compound; space group; case; observed; method; remark; result
uranium trisilicide; Pm3̄m; -; a = 4.035 Å (Cu3Au type); BLYP; -; lattice constant a 4.128 Å
Na2ZnSn2S6; Fdd2; on the r2SCAN+rVV10 structure; band gap = 2.71 eV (orthorhombic); G0W0@r²SCAN; -; calculated band gap 3.4 eV
PbBi2S4; Pnma; -; a = 11.742, b = 4.081, c = 14.522 Å (diffraction, on the paper's own axes); SCAN; it relaxed far from the starting structure; "lattice constant a 12.190 Å; lattice constant b 4.047 Å; lattice constant c 14.765 Å"
dineodymium tritelluride; Pnma; -; a = 12.186, b = 4.387, c = 11.869 Å (153 K, diffraction, on the paper's own axes); r2SCAN meta-GGA; -; "lattice constant a 12.345 Å; lattice constant b 4.435 Å; lattice constant c 12.081 Å"
ytterbium hexaboride; Pm3̄m; -; Debye temperature = 265 K; RPBE; -; "longitudinal speed of sound 6.78 km/s; transverse speed of sound 3.81 km/s; Debye temperature 531 K"
half-Heusler TiCoSb; F-43m; -; -; AM05; -; "elastic constant C33 288 GPa; elastic constant C44 73.8 GPa; elastic constant C66 73.8 GPa"
rutile SnO2; P42/mnm; -; -; DFT (PBE); the highest of several in any direction; LO phonon at Γ 681 cm⁻¹
LaRh; Cmcm; -; -; r²SCAN0; -; "lattice constant a 3.963 Å; lattice constant b 11.408 Å; lattice constant c 4.160 Å"
gallium chloride; C2/m; -; volume = 29.31 Å³/atom (diffraction); HSE06 hybrid DFT; -; volume 37 Å³ per atom
stannite-type CZGeSe; -; -; a = 5.61, c = 11.047 Å (stannite, 300 K); MS2; -; "lattice constant a 5.556 Å; lattice constant c 11.139 Å"
tetraboron carbide; Cm; -; B4C (R-3m): formation enthalpy = -71 kJ/mol (298 K); LAK; -; formation energy -0.1 eV per atom
perovskite sodium trifluoromanganate; -; -; -; r2SCAN meta-GGA; -; calculated band gap 3.1 eV
perovskite RbMnF3; Pm-3m; -; refractive index = 1.483; HSE06+D3; of the electrons alone, at long wavelengths; "refractive index 1.51; birefringence 0.000"
Co3O4; Fd-3m; -; shear modulus = 83.7 GPa (polycrystal, 295 K, resonant ultrasound spectroscopy), Young's modulus = 219 GPa (polycrystal, 295 K, resonant ultrasound spectroscopy), Poisson's ratio = 0.308 (polycrystal, 295 K, resonant ultrasound spectroscopy); r²SCANh; -; "isotropic shear modulus 93.2 GPa; isotropic Young's modulus 246 GPa; isotropic Poisson's ratio 0.323; elastic constant C11 318 GPa; elastic constant C12 188 GPa; elastic constant C13 188 GPa"
K2Mn(SO4)2·2H2O; P-1; -; -; revTPSS; in its own antiferromagnetic order; magnetic moment 0.0 μB per atom
Ag₇P₃PbS₁₂; P2₁/c; -; volume = 21.37 Å³/atom (293 K, diffraction); BLYP; it relaxed far from the starting structure; volume 26 Å³ per atom